Formula	Space group	System	Theory	Result	lab value
LiTa6Nb12C15S6	P31m	-	r2SCAN meta-GGA	total magnetic moment per atom 0.0 Bohr magnetons per atom	-
SrRh₂Bi₂	P4/nmm, no. 129	(103)-oriented surface	r²SCAN+rVV10	γ_surf 0.9 J/m²	-
NiPd₃Ge₄	P2₁/m, no. 11	(012)-oriented surface	the study of adsorption in HSE06+D4 (starting from r²SCAN's structures)	ΔE_ads(CO) at the HSE06-D4 level -1.14 eV	-
Y₂GaSn	P2₁/m, no. 11	-	DFT (PBEsol)	total magnetic moment per atom 0.0 Bohr magnetons per atom	-
Na2SrTeI2	I4/mmm	-	r²SCAN+rVV10	total magnetic moment per atom 0.0 Bohr magnetons per atom	-
CsPtCuC₄	Cmme, no. 67	-	r²SCAN+rVV10, with faces that a learned potential relaxed and DFT didn't	5 nm particle formation energy from slabs optimized with a machine learning potential rather than DFT 0.087 eV/atom	-
Th3UC4	Cmmm	-	r2SCAN meta-GGA	computed bandgap energy 0.0 eV	-
rubidium hexafluorohafnate(IV) (Rb₂HfF₆)	C2/m, no. 12	-	r2SCAN meta-GGA	V/N 20 A^3/atom	Rb2HfF6 (P-3m1): volume = 17.43 Å³/atom (diffraction)
LuInF₆	Pmn2₁, no. 31	(100)-oriented surface	r2SCAN meta-GGA	ionisation energy 9.6 eV	-
Co3InN	Pm-3m	-	r2SCAN meta-GGA	E_form 0.0 eV/atom	-
Y₈MgCd₃Se₁₆	P4̄m2, no. 115	(103)-oriented surface	r²SCAN+rVV10	γ_surf 0.8 J/m²	-
monoclinic tungsten(IV) oxide	-	(112̄)-oriented surface	r²SCAN+U	γ_surf 1.6 J/m²	-